C₈Si₇Sn (R3m) was studied in PET-OMAD-S (machine-learned potential), where its volume equals 11.0 Å³ per atom.
Within PBE+U, Ca₃CoGdO₆ (R3̄c) is found to have a volume of 12.6 Å³ per atom.
zinc-blende BeSe was studied in PBEsol+D3, where its volume equals 16.6 Å³ per atom.
In the lab, HMnO2 (P21/c) shows a volume of 8.45 Å³/atom (diffraction). manganite (HMnO₂) was studied in GGA-PBEsol, where its volume equals 8.1 Å³ per atom.
P₃Zn₄ (R3̄m) was studied in DFT-LDA, where its volume equals 15.5 Å³ per atom.
CoNi3Si8 (Cmmm) (+4.5% uniaxial strain along [010]) was studied in GGA-PBEsol, where its volume equals 12.9 Å³ per atom.
Within SevenNet-0 (machine-learned potential), AlHfN₂ScZr₃ (P3m1) is found to have a volume of 17.7 Å³ per atom.
Within GFN1-xTB (tight binding), Mo3ReS8 (Imm2) (+2.4% uniaxial strain along [100]) (remark: doubtful: it relaxed to a cell whose proportions differ from the given one's by over 8%) is found to have a volume of 18.0 Å³ per atom.
Measurements on Ir (Fm-3m) find a volume of 14.15 Å³/atom (diffraction). fcc Ir was studied in optB88-vdW, where its volume equals 14.5 Å³ per atom.
Within Stillinger-Weber (force field), HgTe₂Zn (R3m) (under biaxial strain of +3.6% in the (112̄0) plane) is found to have a volume of 31.9 Å³ per atom.
Mg₂Pb₂Se₃Te (R3m) was studied in PET-OMat-S (machine-learned potential), where its volume equals 35.3 Å³ per atom.
BiCl₂N₂Nb (Cmmm) was studied in GGA-PBE, where its volume equals 19.2 Å³ per atom.
Within SevenNet-0 (machine-learned potential), CaCdPI (Pmm2) (at 1 GPa) is found to have a volume of 36.0 Å³ per atom.
Within MACE-MPA-0 (machine-learned potential), C₃NbTaTi (I4mm) (under uniaxial strain of +1% in the [110] direction) is found to have a volume of 11.0 Å³ per atom.
Bi₂ITe (R3̄m) (under biaxial strain of +0.75% in the (0001) plane) was studied in PBE+D3(BJ), where its volume equals 36.8 Å³ per atom.
Within MACE-MPA-0 (machine-learned potential), MnTa₂V (P2/m) (under biaxial strain of -2% in the (001) plane) is found to have a volume of 15.1 Å³ per atom.